tetragonal ordered PbZr0.5Ti0.5O3 (space group P4mm, no. 99), under uniaxial strain of -3% in the [001] direction | DFT-PBE | lowest optical phonon frequency at Γ (imaginary shown as negative) 39.58 cm⁻¹ | orientationally averaged electronic relative permittivity εr,∞ 6.347 | directionally averaged long-wavelength refractive index 2.519 | refractive index difference ne − no -0.084; vs experimental value: PbZr0.5Ti0.5O3 (alloy, P4mm): refractive index = 2.54 (film, ellipsometry at 633 nm); PbZr0.5Ti0.5O3 (perovskite, P4mm): electronic permittivity = 5.64 (film, spectroscopic ellipsometry)
orthorhombic Nb2WTiO8 (space group Pmmm, no. 47) | PET-OMat-S (machine-learned potential) | lowest optical phonon frequency at Γ (imaginary shown as negative) -115.6 cm⁻¹
monoclinic ordered Ge0.25Si0.75 (space group P2_1/m, no. 11) | Tersoff (force field) | lowest optical phonon frequency at Γ (imaginary shown as negative) 127.8 cm⁻¹
triclinic ordered GaP0.5As0.25Sb0.25 (space group P1, no. 1), in the In4P2AsSb lattice | DFT-PBEsol | lowest optical phonon frequency at Γ (imaginary shown as negative) 61.42 cm⁻¹
Ba2SnZrO6 (space group P4/mmm) | DFT-r2SCAN | lowest optical phonon frequency at Γ (imaginary shown as negative) 89.57 cm⁻¹
orthorhombic Pb2LaTaO6 (space group Amm2, no. 38) | SevenNet-0 (machine-learned potential) | lowest optical phonon frequency at Γ (imaginary shown as negative) 35.06 cm⁻¹
sinoite (disilicon dinitride oxide), under uniaxial strain of +1% in the [100] direction | DFT (LDA) | lowest optical phonon frequency at Γ (imaginary shown as negative) 178.6 cm⁻¹
stannite Cu2HgSiTe4 (space group I-42m, no. 121) | MACE-MPA-0 (machine-learned potential) | lowest optical phonon frequency at Γ (imaginary shown as negative) 38.57 cm⁻¹
orthorhombic SrRuPt (space group Imma, no. 74) | SevenNet-0 (machine-learned potential) | lowest optical phonon frequency at Γ (imaginary shown as negative) -162.3 cm⁻¹
matlockite-type yttrium oxide chloride, sheared by +1.12% between the [001] and [100] axes | DFT (LDA) | lowest optical phonon frequency at Γ (imaginary shown as negative) 108.7 cm⁻¹ | orientationally averaged electronic relative permittivity εr,∞ 4.503 | directionally averaged long-wavelength refractive index 2.122
orthorhombic TlLi3Se2 (space group Cmme, no. 67) | PET-OMat-S (machine-learned potential) | lowest optical phonon frequency at Γ (imaginary shown as negative) -87.80 cm⁻¹
rhombohedral Ga8P3NAs4 (space group R3m, no. 160) | DFT-PBEsol | lowest optical phonon frequency at Γ (imaginary shown as negative) 56.04 cm⁻¹
trigonal Ge5Si (space group P-3m1, no. 164), (0001) biaxial strain, ε = -3% | DFT-r2SCAN | lowest optical phonon frequency at Γ (imaginary shown as negative) 47.98 cm⁻¹
rhombohedral ordered Ga0.2Sc0.8N (space group R3m, no. 160) | PET-OMat-S (machine-learned potential) | lowest optical phonon frequency at Γ (imaginary shown as negative) 64.69 cm⁻¹
tetragonal TiSi5N8 (space group I-4, no. 82) | PET-MAD-S 1.6 (machine-learned potential) | lowest optical phonon frequency at Γ (imaginary shown as negative) 141.9 cm⁻¹
gray arsenic (space group R-3m, no. 166), under uniaxial strain of +1.2% in the [1-100] direction | SevenNet-l3i5+D3(BJ) (machine-learned potential) | lowest optical phonon frequency at Γ (imaginary shown as negative) 162.6 cm⁻¹
orthorhombic ordered SnS0.5Se0.5 (space group Pmn2_1, no. 31) | r2SCAN+rVV10 | lowest optical phonon frequency at Γ (imaginary shown as negative) 37.06 cm⁻¹
monoclinic GaAuS3 (space group C2/c, no. 15) | PET-MAD-S 1.6+D3(BJ) (machine-learned potential) | lowest optical phonon frequency at Γ (imaginary shown as negative) -72.31 cm⁻¹
NaCl-type cerium monoxide, (111) biaxial strain, ε = -1.5% | DFT-PBEsol | lowest optical phonon frequency at Γ (imaginary shown as negative) 384.2 cm⁻¹
trigonal CaCd2As2 (space group P-3m1, no. 164), (0001) biaxial strain, ε = -0.5% | DFT-PBE | lowest optical phonon frequency at Γ (imaginary shown as negative) 64.02 cm⁻¹
CsCdP3O6 (space group R3) | MACE-MPA-0+D3(BJ) (machine-learned potential) | lowest optical phonon frequency at Γ (imaginary shown as negative) 64.09 cm⁻¹
tetragonal BaBiS2F (space group P4/nmm, no. 129) | PBE+D3(BJ) | lowest optical phonon frequency at Γ (imaginary shown as negative) -95.97 cm⁻¹
tetragonal La2ScGaO6 (space group P4/mmm, no. 123) | MACE-MPA-0 (machine-learned potential) | lowest optical phonon frequency at Γ (imaginary shown as negative) -218.7 cm⁻¹
L10 MgIn, (110) biaxial strain, ε = +2% | PET-OMat-S (machine-learned potential) (remark: doubtful: it relaxed to a cell whose proportions differ from the given one's by over 8%) | lowest optical phonon frequency at Γ (imaginary shown as negative) 115.0 cm⁻¹
tetragonal ZrSi2Ge3 (space group I-4m2, no. 119) | SevenNet-l3i5 (machine-learned potential) | lowest optical phonon frequency at Γ (imaginary shown as negative) 32.18 cm⁻¹
cubic dimagnesium plumbide (Mg2Pb) (space group Fm-3m, no. 225), in the Mg2Sn lattice | AM05 | lowest optical phonon frequency at Γ (imaginary shown as negative) 187.7 cm⁻¹
cubic sodium trifluoromanganate (NaMnF3) (space group Pm-3m, no. 221) | MACE-MPA-0 (machine-learned potential) (remark: not the ground state) | lowest optical phonon frequency at Γ (imaginary shown as negative) -79.29 cm⁻¹
sphalerite (zinc monosulfide), sheared by +1.5% between the [001] and [110] axes | DFT-PBEsol | lowest optical phonon frequency at Γ (imaginary shown as negative) 278.8 cm⁻¹ | orientationally averaged electronic relative permittivity εr,∞ 6.065 | directionally averaged long-wavelength refractive index 2.463; vs experimental value: unstrained ZnS (F-43m): refractive index = 2.26 (infrared ATR material); unstrained ZnS (zincblende, F-43m): electronic permittivity = 5.14
NiSi (space group Pmmn), -1.2% uniaxial strain along [010] | DFT (LDA) | lowest optical phonon frequency at Γ (imaginary shown as negative) 193.2 cm⁻¹
L10 NiFe, 10 GPa | SevenNet-l3i5 (machine-learned potential) | lowest optical phonon frequency at Γ (imaginary shown as negative) 211.2 cm⁻¹
trigonal ordered Hg0.5Zn0.5Se0.5Te0.5 (space group P3m1, no. 156), (11-20) biaxial strain, ε = +3% | Stillinger-Weber (force field) | lowest optical phonon frequency at Γ (imaginary shown as negative) 55.13 cm⁻¹
InGa2AuSb4 (space group Pmm2) | PET-OMat-S (machine-learned potential) | lowest optical phonon frequency at Γ (imaginary shown as negative) 26.60 cm⁻¹